{"formula": "Mg25Sn2Te27", "sg": "Cm", "case": "dopants on nearby sites", "xc": "PBEsol0", "calculated widest gap near the Fermi level [eV]": 2.426, "calculated gap between filled and empty levels [eV]": 2.426}
{"formula": "strontium stannate", "sg": "R-3c", "case": "Pb-for-Sn substitution, substituted fraction x = 1/8", "xc": "HSE12s", "calculated widest gap near the Fermi level [eV]": 3.326, "calculated gap between filled and empty levels [eV]": 3.326, "experiment": "undoped SrSnO3 (orthorhombic perovskite, Pnma): band gap = 4.27 eV (indirect)"}
{"formula": "Sc7NiBr12", "sg": "R-3", "xc": "DFT-r2SCAN", "calculated widest gap near the Fermi level [eV]": 0.389, "calculated gap between filled and empty levels [eV]": 0.293}
{"formula": "GeGa4Se7", "sg": "Pc", "case": "neutral vacancy on the Ge sublattice, cell size N_atoms = 48", "xc": "DFT-PBEsol", "calculated widest gap near the Fermi level [eV]": 1.433, "calculated gap between filled and empty levels [eV]": 0.000}
{"formula": "CaTiO3", "sg": "Imma", "case": "neutral O vacancy (4-fold site), 40-atom cell", "xc": "r2SCAN+D3(BJ)-ATM", "remark": "doubtful: the moment doesn't fit the electron count, so bands are partly filled on this k-mesh", "calculated widest gap near the Fermi level [eV]": 2.090, "calculated gap between filled and empty levels [eV]": 0.000, "experiment": "undoped CaTiO3 (Pnma): band gap = 3.4 eV (single crystal)"}
{"formula": "ordered Hg0.25Zn0.75S", "sg": "P-43m", "case": "Cl-for-S substitution, 25% Cl-doped", "xc": "DFT-HSE06", "calculated widest gap near the Fermi level [eV]": 1.357, "calculated gap between filled and empty levels [eV]": 0.000}
{"formula": "Na2LiTlCl6", "sg": "R3", "xc": "PBEsol+D3(BJ)", "remark": "doubtful", "calculated widest gap near the Fermi level [eV]": 3.372}
{"formula": "Mn3WO6", "sg": "R-3", "case": "neutral vacancy on the Mn sublattice, cell size N_atoms = 40", "xc": "DFT-HSE06", "remark": "not the ground state; doubtful", "calculated widest gap near the Fermi level [eV]": 1.687}
{"formula": "SiC2N4", "sg": "Pn-3m", "case": "Ag-for-Si substitution, substituted fraction x = 1/4", "xc": "PBE0", "remark": "doubtful: the cell isn't fully relaxed", "calculated widest gap near the Fermi level [eV]": 3.341, "net spin moment of the cell [μB]": 1, "largest spin moment on one atom [μB]": 0.097}
{"formula": "CsBC4N4", "sg": "C2/c", "case": "neutral C vacancy, 40-atom cell", "xc": "optB88-vdW", "calculated widest gap near the Fermi level [eV]": 2.867, "calculated gap between filled and empty levels [eV]": 2.867}
{"formula": "cubic zinc peroxide", "case": "Sc-for-Zn substitution, substituted fraction x = 1/16", "xc": "MS-PBEl", "calculated widest gap near the Fermi level [eV]": 2.079, "calculated gap between filled and empty levels [eV]": 0.000, "experiment": "ZnO2 (Pa-3): band gap = 4.6 eV (nanostructure, optical absorption)"}
{"formula": "Cd3Zn2S2Te3", "sg": "Cm", "case": "neutral H interstitial, 30-atom cell", "xc": "DFT-HSE06", "remark": "doubtful: the run may have ended in a false, metastable or unconverged electronic or spin state", "calculated widest gap near the Fermi level [eV]": 0.201, "calculated gap between filled and empty levels [eV]": 0.000, "net spin moment of the cell [μB]": 0.500, "largest spin moment on one atom [μB]": 0.072}
{"formula": "magnesium aluminate", "sg": "Cmcm", "case": "As-for-Al substitution, substituted fraction x = 1/20", "xc": "DFT-r2SCAN", "calculated widest gap near the Fermi level [eV]": 4.418, "calculated gap between filled and empty levels [eV]": 4.418}
{"formula": "silicon carbide", "sg": "P3m1", "xc": "HISS", "calculated widest gap near the Fermi level [eV]": 3.159, "calculated gap between filled and empty levels [eV]": 3.159, "experiment": "SiC (2H, P63mc): band gap = 3.2 eV"}
{"formula": "ZrSHCl", "sg": "R3m", "case": "neutral vacancy on the Cl sublattice, cell size N_atoms = 28", "xc": "HSE06+D3(BJ)", "remark": "doubtful", "calculated widest gap near the Fermi level [eV]": 0.915}
{"formula": "Cu2CdGeS2Se2", "sg": "C2", "case": "Ga-for-Cd substitution, substituted fraction x = 1/4", "xc": "DFT-HSE06", "calculated widest gap near the Fermi level [eV]": 0.726, "calculated gap between filled and empty levels [eV]": 0.000}
{"formula": "InGa5Al2Sb8", "sg": "P1", "xc": "HSE12", "calculated widest gap near the Fermi level [eV]": 0.835, "calculated gap between filled and empty levels [eV]": 0.835}
{"formula": "La3NTe3", "sg": "C2/m", "case": "P substituting for N, 1 in 4", "xc": "HISS", "calculated widest gap near the Fermi level [eV]": 1.823, "calculated gap between filled and empty levels [eV]": 1.823}
{"formula": "Ga2Al4As3Sb3", "sg": "Pm", "xc": "r2SCANh", "calculated widest gap near the Fermi level [eV]": 1.261, "calculated gap between filled and empty levels [eV]": 1.261}
{"formula": "CsHF", "sg": "C2/m", "xc": "DFT-HSE06", "calculated widest gap near the Fermi level [eV]": 7.139, "calculated gap between filled and empty levels [eV]": 7.139}
{"formula": "Ba3WO6", "sg": "C2/m", "case": "Rb substituting for Ba (5-fold site), 1 in 12", "xc": "DFT-HSE06", "calculated widest gap near the Fermi level [eV]": 3.403, "calculated gap between filled and empty levels [eV]": 0.281, "net spin moment of the cell [μB]": 1, "largest spin moment on one atom [μB]": 0.337}
{"formula": "AgCuIn2Se2Te2", "sg": "C2", "case": "neutral Se interstitial, 32-atom cell", "xc": "DFT-HSE06", "calculated widest gap near the Fermi level [eV]": 0.958, "calculated gap between filled and empty levels [eV]": 0.958}
{"formula": "MgHg2Zn3Te6", "sg": "P3m1", "case": "Cd-for-Hg substitution (site 2 of 2), substituted fraction x = 1/8", "xc": "HISS+SOC", "calculated widest gap near the Fermi level [eV]": 1.295, "calculated gap between filled and empty levels [eV]": 1.295}
{"formula": "1T-titanium disulfide", "case": "Br-for-S substitution, 12.5% Br-doped", "xc": "HSE06+D3(BJ)", "calculated widest gap near the Fermi level [eV]": 0.434, "experiment": "undoped TiS2 (1T, P-3m1): band gap = 0.17 eV"}
{"formula": "Sb2SSeTe", "sg": "P1", "case": "neutral vacancy on the Se sublattice (site 1 of 3), cell size N_atoms = 30", "xc": "HSEsol", "calculated widest gap near the Fermi level [eV]": 0.885, "calculated gap between filled and empty levels [eV]": 0.885}
{"formula": "Bi4As2Se3", "sg": "P-3m1", "case": "Si-for-As substitution, substituted fraction x = 1/8", "xc": "HSE06+D3(BJ)", "calculated widest gap near the Fermi level [eV]": 0.500, "calculated gap between filled and empty levels [eV]": 0.000}
{"formula": "MgCd2Te3", "sg": "P3m1", "case": "Sb-for-Te substitution (site 5 of 6), substituted fraction x = 1/18", "xc": "B3LYP", "calculated widest gap near the Fermi level [eV]": 1.602, "calculated gap between filled and empty levels [eV]": 0.000}
{"formula": "chalcopyrite zinc germanium arsenide", "xc": "evGW0@PBEsol", "calculated widest gap near the Fermi level [eV]": 0.867, "calculated gap between filled and empty levels [eV]": 0.867, "experiment": "band gap = 1.15 eV (chalcopyrite, 300 K)"}
{"formula": "MgBi2F12", "sg": "P-1", "case": "Cl-for-F substitution (site 4 of 6), substituted fraction x = 1/24", "xc": "rVV10", "calculated widest gap near the Fermi level [eV]": 5.165, "calculated gap between filled and empty levels [eV]": 1.144}
{"formula": "bismuth metasilicate", "sg": "Cmc21", "xc": "r2SCAN0", "calculated widest gap near the Fermi level [eV]": 5.159, "calculated gap between filled and empty levels [eV]": 5.159}
{"formula": "La4Ti3O12", "sg": "R-3", "case": "Ga-for-Ti substitution (site 2 of 2), substituted fraction x = 1/6", "xc": "r2SCAN+rVV10", "calculated widest gap near the Fermi level [eV]": 3.181, "calculated gap between filled and empty levels [eV]": 0.031, "experiment": "undoped La4Ti3O12 (R-3): band gap = 3.95 eV (powder, diffuse reflectance onset)"}
{"formula": "CaLaCuSe2Te", "sg": "Cmcm", "xc": "DFT-HSE06", "calculated widest gap near the Fermi level [eV]": 1.611, "calculated gap between filled and empty levels [eV]": 1.611}